DFT results

* NbS<sub>2</sub>Cl<sub>2</sub> (C2/m, no. 12), ultrathin sheet, 1-layer: PET-MAD-S 1.6+D3(BJ) (machine-learned potential) enthalpy of formation -1.26 eV atom⁻¹
* Zr<sub>3</sub>TaC<sub>4</sub> (R-3m, no. 166), neutral interstitial hydrogen atom (H<sub>i</sub>), periodic cell with 32 atoms: SCAN electronic DOS in a window of about ±0.4 eV centered on the Fermi energy 0.213 states/eV per atom
* lithium tetraselenophosphate (Li<sub>3</sub>PSe<sub>4</sub>) (I-42m, no. 121), substitutional lead impurity at the lithium site (PbLi) (site 2 of 2), substituted fraction x = 1/12: SevenNet-l3i5 (machine-learned potential) ΔE<sub>sub</sub> 1.71 eV
* B2 KCl (Pm-3m), (110) surface, 13.6 Å film: HSE06@PBE calculated bandgap 5.46 eV; vs lab value: bulk KCl (Fm-3m): band gap = 8.1 eV (threshold of recombination-luminescence excitation)
* Sn4S5Se3 (Pm): PET-OMAD-S+D3(BJ) (machine-learned potential) enthalpy of formation -0.50 eV atom⁻¹
* NiFe (C2/m), (100) surface, 16.4 Å film: PBE average nearest-neighbor distance ⟨d<sub>NN</sub>⟩ 2.459 Å, slab thickness between the outermost nuclei 14.31 Å, minimum interatomic distance 2.447 Å
* ZrTi (10-10) surface (P-3m1, no. 164), 7.9 Å thick film: PBE (remark: doubtful: it includes the strain energy of another functional's geometry) specific surface energy 1.68 J m⁻²
* HfZrS6, sheet: PBEsol E<sub>vac</sub> − E<sub>VBM</sub> 5.90 eV
* hafnium germanate (HfGeO<sub>4</sub>) (C2/c, no. 15): B3LYP calculated maximum bandgap in the neighbourhood of the Fermi energy 6.176 eV, calculated highest occupied to lowest unoccupied eigenvalue gap 6.176 eV
* CoCuSi<sub>4</sub> (R-3m, no. 166): PBEsol volume per atom 13.4 Å³/atom
* WSeTe, ultrathin sheet: r2SCAN (remark: doubtful) E<sub>vac</sub> − E<sub>VBM</sub> 5.50 eV
* GaAl5As6 (P3m1), In substituting for Al (site 4 of 5), 1 in 15: PBE unit-cell parameter a 4.076 Å, length of lattice vector c 19.96 Å, mean dopant-site bond length (CN = 4) 2.634 Å, per-atom volume change ΔV/V<sub>0</sub> 1.184 %
* WVS3Se (P3m1), Bi substituting for V, 1 in 4: rVV10 (remark: doubtful: it includes the strain energy of another functional's geometry) ΔE<sub>sub</sub> 4.82 eV
* CoPdGe<sub>2</sub> (1 0 0) surface (P2<sub>1</sub>, no. 4), 9.5 Å thick film: PBEsol average nearest-neighbor distance ⟨d<sub>NN</sub>⟩ 2.378 Å, slab thickness between the outermost nuclei 8.517 Å, minimum interatomic distance 2.276 Å
* MnBi<sub>2</sub>Te<sub>4</sub> (R-3m, no. 166), ultrathin sheet, 2 monolayers: r2SCAN+rVV10 magnetization M 0.71 Bohr magnetons per atom
* 6H-zinc sulfide (10-10) surface, 11.1 Å thick film: PBE specific surface energy 0.73 J m⁻²